cubic dicalcium germanide (Ca2Ge) (Fm-3m), -0.75% biaxial strain in the (001) plane | GGA-PBEsol | theoretical E_g (direct): 0.446 eV
Ru2Cu3 (I4/mmm) | r²SCAN | mean atomic volume: 12.5 A^3/atom
rhombohedral GaIn6SbAs6 (R3m) | HSE (remark: doubtful: the gap is so narrow that the bands may be inverted) | hole effective mass (harmonic mean over directions): 0.066 m₀
orthorhombic SnGaAgSc (Pmmm) | r²SCAN | D(E) averaged from about 0.2 eV below to about 0.2 eV above E_F: 0.343 states/eV per atom | ⟨v_F⟩: 7.720 10⁵ m/s | orientationally averaged unscreened plasma frequency: 5.680 eV | ⟨ρλ⟩ (orientational average): 13.45 10⁻¹⁶ Ω m²
MgCa4O5 (I4/m) | SevenNet-l3i5 (machine-learned potential) | E_f: -2.85 eV atom⁻¹
monoclinic GaAlCu2Se2Te2 (C2) | LDA | isotropic aggregate V_S: 2.311 km s⁻¹ | elastic Debye temperature θ_D: 268.0 K
tetragonal YLa3O4Br2I2 (I4mm) | r2SCAN+D3(BJ)-ATM | E_f: -3.29 eV atom⁻¹
monoclinic Al3In4P6As (Cm) | GGA-PBEsol (remark: without LO-TO splitting) | highest optical phonon frequency at Γ: 429 1/cm
cubic Zn3CuTe4 (P-43m), -2% biaxial strain in the (110) plane | HSE | theoretical energy band gap: 0.00 eV
L12 CoNi3, +2.4% biaxial strain in the (001) plane | GGA-PBEsol | mean atomic volume: 10.6 A^3/atom
monoclinic MoW3S4O4 (Pm) | rVV10 | mean atomic volume: 15.1 A^3/atom
orthorhombic Al3Co3VNb2Li3 (Imm2) | HSE | mean atomic volume: 12.4 A^3/atom
HfZr2 (P6/mmm), -1.5% biaxial strain in the (0001) plane | r²SCAN | min. optical phonon freq. at Γ (imag. as negative): 99.80 1/cm
Hf2CrMn3 (R-3m), -1.5% uniaxial strain along [1-100] | MACE-MPA-0 (machine-learned potential) | min. optical phonon freq. at Γ (imag. as negative): 127.3 1/cm
Mg2Ga3AlO8 (R3m), -2.25% biaxial strain in the (0001) plane, other dimensions held | DD-r2SCANH | theoretical E_g (direct): 7.024 eV
rhombohedral InAlRaBr6 (R3) | r2SCAN+D3(BJ) | highest Γ-point phonon frequency of the simulation cell: 378.5 1/cm | energy relative to the composition-weighted average of RaIn2Br6 and RaAl2Br6 in their R3 forms: -12.18 meV per atom
coesite (SiO2) (C2/c), -0.5% biaxial strain in the (010) plane | vdW-DF3-opt1 | mean atomic volume: 11.4 A^3/atom [measured: unstrained SiO2 (C2/c): volume = 11.39 Å³/atom (diffraction)]
rhombohedral nickel monoxide (NiO) (R-3m), -2.25% uniaxial strain along [11-20] | GGA-PBEsol | lattice parameter a: 2.921 Å | lattice constant c: 7.163 Å | D_calc: 7.137 g/cm3 | mean NN distance: 2.051 Å | minimum distance from Ni to its nearest neighbors: 2.051 Å | distance from nickel to the furthest atom in its first coordination sphere: 2.066 Å [measured: unstrained NiO (NaCl type, rhombohedrally distorted, R-3m): a = 4.18 Å; unstrained NiO (trigonal, R-3m): density = 6.853 g/cm³ (300 K, X-ray density)]
trigonal Bi2Ba3 (P-3m1) | PET-OMat-S (machine-learned potential) | mean atomic volume: 48.0 A^3/atom
monoclinic InRb5C2O6F2 (Pm) | HSE | theoretical E_g (direct): 4.603 eV
Mg3ZnSe4 (R-3m) | revPBE0+SOC | theoretical E_g (direct): 2.868 eV
monoclinic Cd5Se3Te2 (C2/m) | GGA-PBEsol | D(E) averaged from about 0.2 eV below to about 0.2 eV above E_F: 0.237 states/eV per atom
trigonal ZnBe5O6 (P31m) | r²SCAN | highest Γ-point phonon frequency of the simulation cell: 847.5 1/cm | energy relative to the composition-weighted average of BeO and ZnO in their P63mc forms: 38.97 meV per atom
orthorhombic Bi4Te3S3 (Pmn2_1) | DD-r2SCANH | theoretical energy band gap: 1.21 eV [measured: Bi2Te1.5S1.5 (alloy, R-3m): band gap = 0.2 eV (ARPES at 10-80 K)]